{"formula": "InSb₂S₄Cl", "sg": "#12", "xc": "HSE06+D3", "V/N [Å³/atom]": 23, "expt.": "volume = 24.32 Å³/atom (293 K, diffraction)"}
{"formula": "Y₂Fe₁₄B", "sg": "#136", "xc": "revPBE", "V/N [Å³/atom]": 14, "expt.": "volume = 13.54 Å³/atom (diffraction)"}
{"formula": "Cs2CdSn3Se8", "sg": "P212121", "xc": "optB88-vdW", "V/N [Å³/atom]": 34, "expt.": "volume = 33.44 Å³/atom (293 K, diffraction)"}
{"formula": "aragonite CaCO3", "sg": "Pnma", "xc": "HSE06+D3", "V/N [Å³/atom]": 11, "expt.": "volume = 11.35 Å³/atom (diffraction)"}
{"formula": "Fe₂As", "sg": "#129", "xc": "r2SCAN0", "V/N [Å³/atom]": 15, "expt.": "volume = 13.10 Å³/atom (diffraction)"}
{"formula": "spinel MgCr₂O₄", "xc": "RPBE", "V/N [Å³/atom]": 11, "expt.": "volume = 10.33 Å³/atom (diffraction)"}
{"formula": "Mo2C", "sg": "Pbcn", "xc": "vdW-DF3-opt2", "V/N [Å³/atom]": 12}
{"formula": "FeSi-type RuGe", "xc": "HSEsol", "V/N [Å³/atom]": 14}
{"formula": "perovskite NdScO₃", "xc": "revPBE+D3", "V/N [Å³/atom]": 13, "expt.": "volume = 12.91 Å³/atom (diffraction)"}
{"formula": "ThOTe", "sg": "#129", "xc": "vdW-DF3-opt2", "V/N [Å³/atom]": 22, "expt.": "volume = 21.47 Å³/atom (diffraction)"}
{"formula": "ZrMo₂ Laves phase", "xc": "PET-OMATPES (a learned potential that was trained on r2SCAN), at its own relaxed structure and not DFT's", "V/N [Å³/atom]": 18, "expt.": "volume = 18.20 Å³/atom (diffraction)"}
{"formula": "rhombohedral B₄C", "xc": "DFT-PBE", "V/N [Å³/atom]": 7}
{"formula": "Zn₂MoO₄(SeO₃)", "sg": "#4", "xc": "BLYP", "remark": "it relaxed far from the starting structure", "V/N [Å³/atom]": 18, "expt.": "volume = 13.87 Å³/atom (293 K, diffraction)"}
{"formula": "Ta", "sg": "Im-3m", "xc": "AM05", "V/N [Å³/atom]": 18, "expt.": "volume = 18.01 Å³/atom (diffraction)"}
{"formula": "cubic Laves phase HoPt₂", "xc": "BLYP", "V/N [Å³/atom]": 20, "expt.": "volume = 18.19 Å³/atom (diffraction)"}
{"formula": "TiCl₄", "sg": "#14", "xc": "BEEF-vdW", "V/N [Å³/atom]": 34, "expt.": "volume = 29.62 Å³/atom (150 K, diffraction)"}
{"formula": "Sr2PbO4-type Cd₂SnO₄", "xc": "hybrid DFT (HSE06)", "V/N [Å³/atom]": 13, "expt.": "volume = 12.51 Å³/atom (diffraction)"}
{"formula": "pyrophanite (MnTiO₃)", "sg": "#148", "xc": "PBE0", "V/N [Å³/atom]": 11, "expt.": "volume = 10.89 Å³/atom (diffraction)"}
{"formula": "hexagonal Ti₅Si₃", "xc": "DFT (r2SCAN)", "V/N [Å³/atom]": 15, "expt.": "volume = 15.57 Å³/atom (diffraction)"}
{"formula": "HoAu₂", "sg": "#139", "xc": "DFT (LDA)", "V/N [Å³/atom]": 19, "expt.": "volume = 20.15 Å³/atom (diffraction)"}
{"formula": "TiBe₁₂", "sg": "#139", "xc": "r2SCAN, at 300 K with vibrations", "V/N [Å³/atom]": 9}
{"formula": "LuCo3", "sg": "R-3m", "xc": "optB88-vdW", "V/N [Å³/atom]": 14}
{"formula": "PdH", "sg": "Fm-3m", "xc": "DFT (LDA)", "V/N [Å³/atom]": 8, "expt.": "volume = 8.52 Å³/atom (diffraction)"}
{"formula": "matlockite-type BaClF", "xc": "r2SCAN+D3", "V/N [Å³/atom]": 23, "expt.": "volume = 23.25 Å³/atom (diffraction)"}